{"compound": "SrNbOsGa", "space_group": "#216", "method": "r²SCAN", "formation energy [eV per atom]": 0.3}
{"compound": "MnTe2", "space_group": "P-3m1", "lab value": "MnTe2 (Pa-3): formation enthalpy = -30 kcal/mol (298 K)", "method": "HSE06", "remark": "doubtful: it includes the strain energy of another functional's geometry", "formation energy [eV per atom]": -0.3}
{"compound": "Ta4Cu3AgAl4", "space_group": "#10", "method": "r²SCAN", "formation energy [eV per atom]": -0.2}
{"compound": "CrGa4", "space_group": "Im-3m", "method": "PBEsol", "formation energy [eV per atom]": -0.2}
{"compound": "Zn2GeSiSb4", "space_group": "#82", "method": "PBEsol", "formation energy [eV per atom]": 0.0}
{"compound": "Ti4Nb7Mo", "space_group": "#139", "method": "SevenNet-l3i5 (machine-learned potential)", "formation energy [eV per atom]": 0.0}
{"compound": "CsLiMnTe2", "space_group": "#119", "method": "LAK", "remark": "not the ground state; doubtful: it includes the strain energy of another functional's geometry", "formation energy [eV per atom]": -1.1}
{"compound": "Mg3Au4Sn", "space_group": "#229", "method": "rev-vdW-DF2", "remark": "doubtful: it includes the strain energy of another functional's geometry", "formation energy [eV per atom]": -0.4}
{"compound": "RbK4AuSb2", "space_group": "#166", "method": "HSE06", "formation energy [eV per atom]": -0.5}
{"compound": "LaYIn2S6", "space_group": "#31", "method": "mBEEF", "formation energy [eV per atom]": -1.5}
{"compound": "MgLuAu2Zn2", "space_group": "P-3m1", "method": "revTPSS", "formation energy [eV per atom]": -0.5}
{"compound": "CsScS2", "space_group": "P63/mmc", "method": "revTPSS", "remark": "doubtful: it includes the strain energy of another functional's geometry", "formation energy [eV per atom]": -1.8}
{"compound": "HfZrB4", "space_group": "#47", "system": "(1,1) superlattice", "method": "r²SCAN", "formation energy [eV per atom]": -1.1}
{"compound": "LuMoO4Br", "space_group": "#2", "method": "PBEsol", "formation energy [eV per atom]": -2.4}
{"compound": "PdPtNi2Ge2", "space_group": "#99", "method": "PBEsol", "formation energy [eV per atom]": -0.5}
{"compound": "SnSiGe2S4Se4", "space_group": "#12", "method": "LDA", "remark": "doubtful: it includes the strain energy of another functional's geometry", "formation energy [eV per atom]": -0.3}
{"compound": "SnGe5N8", "space_group": "#216", "method": "LDA", "formation energy [eV per atom]": -0.3}
{"compound": "NdPt2", "space_group": "Fd-3m", "lab value": "formation enthalpy = -293.8 kJ/mol (powder, direct synthesis calorimetry)", "method": "MACE-MPA-0 (machine-learned potential)", "formation energy [eV per atom]": -1.1}
{"compound": "CaLaPdAu", "space_group": "#38", "method": "HSE06", "remark": "doubtful: it includes the strain energy of another functional's geometry", "formation energy [eV per atom]": -0.9}
{"compound": "Hf2GeSiO8", "space_group": "Cmm2", "method": "r²SCAN", "formation energy [eV per atom]": -3.0}
{"compound": "InPt2Si2", "space_group": "#12", "method": "r²SCAN", "formation energy [eV per atom]": -0.5}
{"compound": "HfGe", "space_group": "#62", "method": "LDA", "remark": "doubtful: it includes the strain energy of another functional's geometry", "formation energy [eV per atom]": -0.7}
{"compound": "PtGaAgZn", "space_group": "#99", "method": "rSCAN", "formation energy [eV per atom]": -0.1}
{"compound": "HgSnSe", "space_group": "#156", "method": "r²SCAN", "formation energy [eV per atom]": -0.2}